Simulation summary

formula & space group & system & experiment & theory & remark & result \\
\hline
orthorhombic InAl$_3$AsSb$_3$ & #38 & - & - & DFT (PBEsol) & - & hole effective mass (harmonic mean over directions) 0.121 m₀; G$_H$ 28.06 GPa; modulus of elasticity (Hill average) 71.79 GPa; Poisson's ratio (Hill) 0.279; Vickers hardness H$_V$ from an empirical formula 4.237 GPa \\
trigonal ZrFe$_5$O$_3$ & #157 & - & - & PBEsol+SOC & - & near-Fermi-level density of states (DOS, window half-width ≈ 0.2 eV) 0.842 states/eV per atom; highest spin moment of any atom 2.894 Bohr magnetons; magnitude of the largest atomic orbital magnetic moment 0.063 Bohr magnetons \\
trigonal MgCaPt$_2$Al$_2$ & #164 & - & - & r2SCAN+rVV10 & - & volume 19 Å3/atom \\
rhombohedral Bi$_2$Te$_3$ & - & uniaxial strain ∥ [11$\bar{2}$0]: +1.5% & unstrained Bi2Te3 (R-3m): volume = 33.87 Å³/atom (diffraction) & HSE06+D3(BJ) & - & volume 33 Å3/atom \\
Ga2B2As3Sb & R3m & - & - & DFT-LDA & doubtful: the gap is so narrow that the bands may be crossed or inverted & calculated electronic band gap 0.1 eV \\
C15 NaPt2 & Fd-3m & - & - & optB88-vdW & doubtful & near-Fermi-level density of states (DOS, window half-width ≈ 0.2 eV) 0.423 states/eV per atom \\
tetragonal ZrNbW$_2$Ge$_2$ & #99 & at the lattice parameters of ZrNbV$_2$Ge$_2$ & - & r2SCAN meta-GGA & - & product of resistivity and electron mean free path along the c direction 20.71 10⁻¹⁶ Ω m² \\
trigonal ZrSn$_2$O$_6$ & #162 & - & - & r2SCAN meta-GGA & - & formation energy per atom -2.4 eV per atom \\
trigonal CsScCdBr$_6$ & #149 & - & - & DFT (PBEsol) & - & frequency of the lowest Γ-point optical mode (negative values denote imaginary frequencies) 30.40 1/cm; ε$_∞$ (isotropic average) 3.279; direction-averaged n(0) 1.811; optical birefringence (extraordinary minus ordinary) -0.185 \\
monoclinic CoZnSi & #11 & at the lattice parameters of CoAlSi & - & MACE-MPA-0 (machine-learned potential) & without LO-TO splitting & top zone-centre optical mode 407 1/cm \\
NaLi3TiS4 & P-43m & - & - & r2SCAN meta-GGA & - & volume 23 Å3/atom \\
monoclinic NaO$_3$ & #4 & - & - & HSE06 hybrid DFT & doubtful: it relaxed to a cell whose proportions differ from the given one's by over 8%; without LO-TO splitting & top zone-centre optical mode 1136 1/cm \\
Sr2La2Ag2SeS5 & Cm & - & - & DFT (PBEsol) & - & electron effective mass m* 0.45 m₀ \\
Au2PtZn4 & R-3m & - & - & DFT-LDA & doubtful: it includes the strain energy of another functional's geometry & formation energy per atom -0.2 eV per atom \\
tetragonal Ta$_2$Te & #129 & - & - & r2SCAN+rVV10 & doubtful: it includes the strain energy of another functional's geometry & formation energy per atom -0.2 eV per atom \\
MgYCuZn & F-43m & on the lattice of MgScCuZn & - & DFT (PBEsol) & without LO-TO splitting & top zone-centre optical mode 276 1/cm \\
MnCo & Pmma & +1% biaxial strain in the (001) plane & - & MEAM (force field) & - & strain energy per atom 1.713 meV/atom; mean biaxial stress (tension positive) 2.404 GPa \\
tetragonal LiSr$_2$NSe & #123 & - & - & r2SCAN meta-GGA & - & lowest photon energy hν with α ≥ 10 μm⁻¹ 2.541 eV; reflectance (589 nm) 21.46 %; 589 nm refractive index 2.715; extinction coefficient κ (λ = 589 nm) 0.166; 193 nm refractive index 2.056; extinction coefficient κ (λ = 193 nm) 1.370 \\
monoclinic HfTeSe & #12 & -0.75% biaxial strain parallel to (100) & - & r2SCAN meta-GGA & - & near-Fermi-level density of states (DOS, window half-width ≈ 0.2 eV) 0.065 states/eV per atom \\
trigonal GaAl$_5$SbAs$_5$ & #156 & - & - & GFN1-xTB (tight binding) & - & volume 23 Å3/atom \\
rhombohedral Sn$_4$PN$_7$ & #146 & - & - & optB88-vdW & doubtful: it includes the strain energy of another functional's geometry & formation energy per atom 0.2 eV per atom \\
rhombohedral CaAgSI & #166 & - & - & DFT-LDA & - & frequency of the lowest Γ-point optical mode (negative values denote imaginary frequencies) 33.03 1/cm \\
tetragonal AlZr & #129 & - & AlZr (Cmcm): formation enthalpy = -106 kJ/mol (Knudsen effusion) & HSE06 hybrid DFT & doubtful: it includes the strain energy of another functional's geometry & formation energy per atom -0.2 eV per atom \\
rhombohedral LiMgH$_3$ & #161 & - & - & DFT-LDA & - & calculated electronic band gap 3.7 eV \\
rhombohedral F & #166 & under an applied pressure of 3 GPa & - & TASK & - & calculated electronic band gap 3.5 eV \\
orthorhombic CdHgSeTe & #25 & - & - & revPBE0 & - & calculated electronic band gap 1.2 eV \\
orthorhombic MgScTiCSn & #47 & - & - & DFT-LDA & - & near-Fermi-level density of states (DOS, window half-width ≈ 0.2 eV) 0.570 states/eV per atom \\
tetragonal BaAuInGe$_2$ & #107 & - & - & MACE-MPA-0 (machine-learned potential) & - & incompressibility 53 GPa \\
CrCo8 & I4/mmm & - & - & PET-OMat-S (machine-learned potential) & - & incompressibility 157 GPa \\
trigonal Mg$_4$SiGeO$_8$ & #156 & - & - & MACE-MPA-0 (machine-learned potential) & - & G$_H$ 57.23 GPa; modulus of elasticity (Hill average) 145.8 GPa; maximum phonon frequency at Γ (simulation cell) 894.3 1/cm; Poisson's ratio (Hill) 0.273; longitudinal wave velocity of the polycrystalline aggregate 7.264 km/s; polycrystalline shear wave velocity 4.057 km/s \\
hexagonal PtAg & #187 & - & - & EAM (force field) & - & volume 15 Å3/atom \\
trigonal SrAg$_2$Se$_2$ & #164 & - & - & DFT (PBEsol) & - & frequency of the lowest Γ-point optical mode (negative values denote imaginary frequencies) 49.64 1/cm \\